DFT results

PBE+D4 gives ordered ZnGa₀.₅Al₁.₅O₄ (Cm) ((010) biaxial strain, ε = -3%) (remark: doubtful) an orientationally averaged effective hole mass (harmonic average) of 1.545 m_0.

r²SCAN+D3(BJ)-ATM gives CdS₄Y₂ thiospinel a volume per atom of 25.1 Å3/atom.

Stillinger-Weber (force field) predicts that ordered Cd₀.₈Hg₀.₂S (P6₃mc) has a Voigt–Reuss–Hill shear modulus of 37.64 GPa, a Hill Young's modulus EH of 94.04 GPa and a configurational energy relative to the ordered P3m1 structure containing 20% unlike pairs of -0.001 meV atom⁻¹.

SCAN gives HfWO5 (C2) (+3.6% biaxial strain in the (100) plane) a theoretical minimum direct band gap of 2.550 eV.

PBE predicts that ordered Mg₀.₅Zn₀.₅O (P3m1) (under uniaxial strain of +1.6% in the [0001] direction) has a volume per atom of 12.4 Å3/atom.

LDA predicts that Al₂Co (P3̄m1) has a theoretical E_gap of 0.00 eV.

PBEsol gives B1 HfN (constrained to the ScN lattice) (remark: doubtful) an elastic stiffness c11 of 688.0 GPa, a Poisson's ratio from the Hill-averaged bulk and shear moduli of 0.263 and an isotropic aggregate VP of 6.157 km/s. As measured, unstrained HfN (Fm-3m) has a C11 of 679 GPa (295 K, neutron scattering). As measured, unstrained HfN (cubic, Fm-3m) has a Poisson's ratio of 0.25.

PBE0@PBE gives an isolated sheet of Ga₅InTe₆ (under an in-plane biaxial strain of -1.2%) an ionization potential of 5.62 eV.

PBE predicts that antiferrodistortive O₃SrTi ((001) biaxial strain, ε = -1%) has a perpendicular strain ε⊥ along the (001) normal of 0.743 %.

AM05 predicts that WC-type NNb (P6̄m2) has an out-of-plane (c-axis) ρλ product of 70.07 10⁻¹⁶ Ω m².

PBE gives ordered Hf₀.₅Zr₀.₅CuSi₂ (P4mm) a mean density of states in a window of roughly ±0.2 eV centred on EF of 0.397 states/eV per atom.

PBEsol predicts that Ni₂PdSn (Fm3̄m) has a mean density of states in a window of roughly ±0.2 eV centred on EF of 0.592 states/eV per atom and an average band velocity magnitude at EF of 5.663 10⁵ m/s.

GFN1-xTB (tight binding) predicts that osbornite (NTi) ((110) biaxial strain, ε = -1.5%) has a frequency of the lowest Γ-point optical mode (negative values denote imaginary frequencies) of 283.5 cm^-1.

GFN1-xTB (tight binding) predicts that γ-CuI (F-43m) (started as zinc blende) has a volume per atom of 29.7 Å3/atom. Experiment gives CuI (F-43m) a volume of 27.74 Å³/atom (diffraction).

PET-OMat-S (machine-learned potential) gives Ni6SbS2 (I4mm) a frequency of the lowest Γ-point optical mode (negative values denote imaginary frequencies) of -72.04 cm^-1.

SevenNet-l3i5 (machine-learned potential) gives N₅Nb₂TaZr₂ (Imm2) a volume per atom of 11.5 Å3/atom.